First-principles data

MgGeP2 (I-42d), Ni substituting for Ge, 1 in 8 | GGA-PBEsol | calculated largest spacing between adjacent energy levels near the Fermi level 0.670 eV | calculated HOMO-LUMO energy gap ΔEHL 0.000 eV; vs measured: undoped MgGeP2 (sphalerite, F-43m): band gap 2.0 eV
trigonal Cd3ZnS2Se2 (P3m1), Bi_Se (next to 4 Cd), 1 out of 8 | HSE06 hybrid DFT | calculated largest spacing between adjacent energy levels near the Fermi level 0.251 eV | calculated HOMO-LUMO energy gap ΔEHL 0.000 eV
tetragonal LiAgSO4 (I-4), Au_Ag, 1 out of 5 | LDA+U | calculated largest spacing between adjacent energy levels near the Fermi level 2.741 eV | calculated HOMO-LUMO energy gap ΔEHL 2.741 eV
double perovskite NaLa2RuO6 | GGA-PBEsol (remark: not the ground state) | calculated largest spacing between adjacent energy levels near the Fermi level 0.388 eV | calculated HOMO-LUMO energy gap ΔEHL 0.388 eV
CaSn2O5 (Cmcm), neutral Sn vacancy, 48-atom cell | HSE06 hybrid DFT | calculated largest spacing between adjacent energy levels near the Fermi level 2.791 eV | calculated HOMO-LUMO energy gap ΔEHL 2.791 eV | total magnetization of the cell 2 μB | maximum local spin moment 0.626 μB
cubic AlB3N4 (P-43m), V_N^0, periodic cell with 64 atoms | RS-DDH | calculated largest spacing between adjacent energy levels near the Fermi level 2.617 eV | calculated HOMO-LUMO energy gap ΔEHL 0.000 eV | total magnetization of the cell 1 μB | maximum local spin moment 0.127 μB
titanite-type CaGe2O5 (C2/c), Ta_Ge (6-fold site), 1 out of 8 | HSE06 hybrid DFT | calculated largest spacing between adjacent energy levels near the Fermi level 4.424 eV | calculated HOMO-LUMO energy gap ΔEHL 0.000 eV
RhGaSe3, 2D form | HSE06 hybrid DFT | calculated largest spacing between adjacent energy levels near the Fermi level 1.616 eV | calculated HOMO-LUMO energy gap ΔEHL 1.616 eV
monoclinic Bi2Ge2O7 (C2/m), S_O (site 2 of 3), 1 out of 21 | DFT-LDA | calculated largest spacing between adjacent energy levels near the Fermi level 1.840 eV | calculated HOMO-LUMO energy gap ΔEHL 1.840 eV
monoclinic HfSn3S2Se6 (P2/m), P_S, 1 out of 4 | HSE06+D3(BJ) | calculated largest spacing between adjacent energy levels near the Fermi level 0.220 eV | calculated HOMO-LUMO energy gap ΔEHL 0.220 eV | total magnetization of the cell 1 μB | maximum local spin moment 0.468 μB
trigonal Na2TiF6 (P-31m), Ti_Na^0, periodic cell with 27 atoms | DD-PBE0 | calculated largest spacing between adjacent energy levels near the Fermi level 4.434 eV | calculated HOMO-LUMO energy gap ΔEHL 1.753 eV | total magnetization of the cell 3 μB | maximum local spin moment 0.686 μB
Ga2B3N5 (Cm), Al substituting for Ga (site 1 of 2), 1 in 6 | HSE06 hybrid DFT | calculated largest spacing between adjacent energy levels near the Fermi level 4.231 eV | calculated HOMO-LUMO energy gap ΔEHL 4.231 eV
tetragonal MgZnSi2P4 (I-4), Ga_Zn, 1 out of 5 | r2SCAN meta-GGA | calculated largest spacing between adjacent energy levels near the Fermi level 1.519 eV | calculated HOMO-LUMO energy gap ΔEHL 0.000 eV
AgCu2PS4 (Pmn21), Pt substituting for Cu, 1 in 8 | HISS (remark: doubtful) | calculated largest spacing between adjacent energy levels near the Fermi level 1.761 eV
tetragonal ScGa2AlN4 (P-4m2), V_Sc^0, periodic cell with 32 atoms | HSE06 hybrid DFT | calculated largest spacing between adjacent energy levels near the Fermi level 1.459 eV | calculated HOMO-LUMO energy gap ΔEHL 0.000 eV | total magnetization of the cell 1 μB | maximum local spin moment 0.182 μB
orthorhombic Rb2CdFCl3 (Immm) | vdW-DF3-opt2 | calculated largest spacing between adjacent energy levels near the Fermi level 3.286 eV | calculated HOMO-LUMO energy gap ΔEHL 3.286 eV
half-Heusler YPdBi (F-43m) | r²SCAN+D3(BJ)-ATM | calculated largest spacing between adjacent energy levels near the Fermi level 0.203 eV | calculated HOMO-LUMO energy gap ΔEHL 0.203 eV; vs measured: band gap 0.1 eV (4.6 K, scanning tunnelling spectroscopy)
tetragonal YGaAl6N8 (P-42m), V_Al^0 (site 1 of 3), periodic cell with 32 atoms | HSE06 hybrid DFT (remark: doubtful: the cell, or its vacuum, may be too small for this result) | calculated largest spacing between adjacent energy levels near the Fermi level 1.329 eV | calculated HOMO-LUMO energy gap ΔEHL 1.329 eV | total magnetization of the cell 1 μB | maximum local spin moment 0.349 μB
hexagonal KSrSb (P63/mmc), Ca_K, 1 out of 16 | GGA-PBEsol | calculated largest spacing between adjacent energy levels near the Fermi level 0.258 eV | calculated HOMO-LUMO energy gap ΔEHL 0.000 eV
cubic KBaHgSb (F-43m) | r²SCANh | calculated largest spacing between adjacent energy levels near the Fermi level 1.391 eV | calculated HOMO-LUMO energy gap ΔEHL 1.391 eV
monoclinic Ga2AlPAs2 (C2), Pb_Ga (next to 3 As and 1 P), 1 out of 12 | r2SCAN meta-GGA | calculated largest spacing between adjacent energy levels near the Fermi level 0.875 eV | calculated HOMO-LUMO energy gap ΔEHL 0.000 eV
CuAsF5 (C2/c) | r²SCANh (remark: not the ground state; doubtful) | calculated largest spacing between adjacent energy levels near the Fermi level 3.329 eV
orthorhombic Y2MnS4 (Cmc21), V_Y^0 (7-fold site), periodic cell with 28 atoms | LC-ωPBE (remark: not the ground state; doubtful) | calculated largest spacing between adjacent energy levels near the Fermi level 3.844 eV
orthorhombic Ga3AlPSb3 (Amm2) | HSE06 hybrid DFT | calculated largest spacing between adjacent energy levels near the Fermi level 0.693 eV | calculated HOMO-LUMO energy gap ΔEHL 0.693 eV
cubic InGa6AlN8 (F-43m) | DFT-LDA | calculated largest spacing between adjacent energy levels near the Fermi level 1.572 eV | calculated HOMO-LUMO energy gap ΔEHL 1.572 eV
tetragonal MgAg2SnS4 (P-42m), Cl_S, 1 out of 16 | HSE06 hybrid DFT | calculated largest spacing between adjacent energy levels near the Fermi level 0.789 eV | calculated HOMO-LUMO energy gap ΔEHL 0.789 eV | total magnetization of the cell 1 μB | maximum local spin moment 0.205 μB
LuSb2O4Cl (P4/mmm), N substituting for O, 1 in 16 | HSE06 hybrid DFT | calculated largest spacing between adjacent energy levels near the Fermi level 1.397 eV | calculated HOMO-LUMO energy gap ΔEHL 0.000 eV
Ga2GeS (I-42d), Si substituting for Ge, 1 in 8 | HSE06 hybrid DFT | calculated largest spacing between adjacent energy levels near the Fermi level 1.659 eV | calculated HOMO-LUMO energy gap ΔEHL 1.659 eV
W3MoSe6Te2 (Cm), I substituting for Te, 1 in 4 | MGGAC | calculated largest spacing between adjacent energy levels near the Fermi level 0.922 eV | calculated HOMO-LUMO energy gap ΔEHL 0.000 eV
rhombohedral LaFeAl2O6 (R3) | DD-r²SCANH (remark: not the ground state) | calculated largest spacing between adjacent energy levels near the Fermi level 4.178 eV | calculated HOMO-LUMO energy gap ΔEHL 4.178 eV | maximum local spin moment 4.180 μB
Mg16O4AsS11 (Cm) | r²SCAN+D3(BJ)-ATM (remark: doubtful) | calculated largest spacing between adjacent energy levels near the Fermi level 1.777 eV
SnGeSi6 (Amm2), C substituting for Ge, 1 in 4 | HSE06 hybrid DFT | calculated largest spacing between adjacent energy levels near the Fermi level 0.355 eV | calculated HOMO-LUMO energy gap ΔEHL 0.355 eV